Calculated properties

WMoN2 in P-3m1 (-1.5% uniaxial strain along [1-100]) was studied in PET-OMat-S (machine-learned potential), where its atomic volume equals 10.1 Å3/atom.

Within GFN1-xTB (tight binding), InP is found to have an atomic volume of 26.7 Å3/atom. Measurements on it find a volume of 25.27 Å³/atom (diffraction).

FeNiO2 in C2/m (-0.75% uniaxial strain along [010]) was studied in CHGNet 0.3.0 (machine-learned potential) (remark: doubtful: it relaxed to a cell whose proportions differ from the given one's by over 8%), where its atomic volume equals 9.9 Å3/atom.

Fe2PtNi in P2/m was studied in PBE, where its atomic volume equals 12.8 Å3/atom.

tetragonal FeSi2 was studied in r²SCAN, where its atomic volume equals 12.2 Å3/atom. Measurements on it find a volume of 12.47 Å³/atom (diffraction).

α-Si3N4 was studied in GFN1-xTB (tight binding), where its atomic volume equals 11.4 Å3/atom. Experiment gives it a volume of 10.49 Å³/atom (diffraction).

FeAsCl in Pmn21 was studied in PBEsol, where its atomic volume equals 15.7 Å3/atom.

Within PBEsol, CuSe in F-43m is found to have an atomic volume of 19.8 Å3/atom. In the lab, CuSe (P63/mmc) shows a volume of 19.31 Å³/atom (diffraction).